Simulation summary

PET-MAD-S 1.6 (machine-learned potential) gives HfTiInN (space group P-3m1) an average volume per atom of 15.7 Å^3/atom.
hybrid DFT (HSE06) predicts that Ca3Ga2P4 (space group C2/c) has an average volume per atom of 22.3 Å^3/atom.
MACE-MPA-0 (machine-learned potential) predicts that RuCoNi (space group C2/m) has an average volume per atom of 12.0 Å^3/atom.
DFT-PBEsol gives Zn5Te3Se2 (space group C2) an average volume per atom of 25.6 Å^3/atom.
PET-OMat-S (machine-learned potential) predicts that Hf2C (space group P-3m1) has an average volume per atom of 16.6 Å^3/atom.
DFT-PBEsol predicts that Ni5CuAu3 (space group Imm2) has an average volume per atom of 12.7 Å^3/atom.
DFT (r2SCAN) predicts that anatase-type TaNO has an average volume per atom of 13.1 Å^3/atom. In the lab, TaNO (P21/c) shows a volume of 10.66 Å³/atom (diffraction).
DFT-PBEsol gives Ni2B (space group I4/mcm) an average volume per atom of 8.5 Å^3/atom. In experiments on Ni2B (I4/mcm), the volume is 8.82 Å³/atom (diffraction).